DFT results

1. monoclinic O2 S1 Se1 Sr2 [Cc, #9], +3% (001) biaxial strain: PBE+D4 hole effective mass m$_h$* harmonically averaged over directions 2.711 m_0, strain energy 10.98 meV per atom, average in-plane stress (σ$_{xx}$ + σ$_{yy}$)/2 (tensile > 0) 2.541 GPa
2. rhombohedral Hg2 S3 Se2 Zn3 [R3m, #160]: DFT (PBE) heat of formation -0.48 eV per atom
3. ε-TiH$_2$ [I4/mmm, #139], -0.5% (110) biaxial strain: revPBE (remark: without LO-TO splitting) top zone-centre optical mode 1318 cm^-1
4. triclinic Ge1 N4 O2 Si2 Ti1 [P1, #1], +1.2% axial strain in the [010] direction: DFT (PBEsol) cell volume per atom 13.3 Å^3/atom
5. Ta4Ru2C3N3 [P-62m], on the lattice of Ta4Nb2C3N3: DFT (PBEsol) (remark: doubtful) N(E) within ~0.4 eV of E$_F$ 0.562 states/eV per atom
6. beta-LiAl, at a pressure of 5 GPa: DFT (r2SCAN) cell volume per atom 14.6 Å^3/atom
7. cubic O3 Pb1 Ti1 [Pm$\bar{3}$m, #221], at the lattice parameters of BaTiO$_3$: DFT (PBE) bulk elastic modulus 141 GPa; vs measured: unstrained O3 Pb1 Ti1 (P4mm): bulk modulus 81.56 GPa
8. CsAlSiO4 [Pna21]: DFT (PBEsol) lattice constant a 9.012 Å, unit-cell parameter b 9.402 Å, lattice parameter c 5.424 Å, crystal density 3.642 g/cm3, average distance from each atom to its closest neighbor 1.853 Å, minimum first-shell coordination distance d$_{min}$ of Al 1.742 Å; vs measured: a = 8.875, b = 9.414, c = 5.435 Å (diffraction, on the paper's own axes)
9. monoclinic Mo2 N2 Ta1 W1 [P2$_1$/m, #11], -1.5% axial strain in the [100] direction: rev-vdW-DF2 N(E) within ~0.4 eV of E$_F$ 0.324 states/eV per atom
10. hcp Ni, ferromagnetic: DFT (PBEsol) cell volume per atom 10.5 Å^3/atom; vs measured: Ni (Fm-3m): volume 10.94 Å³/atom (293 K, diffraction)
11. cubic Cu13 Fe4 Si4 [F$\bar{4}$3m, #216]: DFT (PBE) cell volume per atom 13.2 Å^3/atom
12. Sr3Fe2O5Br2 [I4/mmm], +2.25% uniaxial strain along [001]: DFT (LDA) N(E) within ~0.4 eV of E$_F$ 0.358 states/eV per atom, electron spin polarization in an energy window around E$_F$ -26.21 %, maximum atom-resolved spin moment 3.191 μB; vs measured: unstrained Sr3Fe2O5Br2 (I4/mmm): ordered moment 4.07 μB (for Fe, 2 K, neutron powder diffraction)
13. MgO [F-43m]: SevenNet-0+D3(BJ) (machine-learned potential) bulk elastic modulus 124 GPa; vs measured: MgO (periclase, Fm-3m): bulk modulus 163 GPa
14. cubic ZrO$_2$: revPBE calculated smallest direct gap 3.966 eV; vs measured: ZrO2 (monoclinic, P21/c): smallest direct gap 5.3 eV (electron energy loss spectroscopy)
15. quaternary Heusler VMnCoAl [F-43m]: SevenNet-0 (machine-learned potential) bulk elastic modulus 171 GPa
16. HgCdSTe [R3m], at 0.5 GPa: DFT (PBEsol) lattice constant a 4.344 Å, lattice parameter c 21.39 Å, crystal density 6.736 g/cm3, average distance from each atom to its closest neighbor 2.605 Å, minimum first-shell coordination distance d$_{min}$ of S 2.536 Å, distance from sulfur to the furthest atom in its first coordination sphere 2.591 Å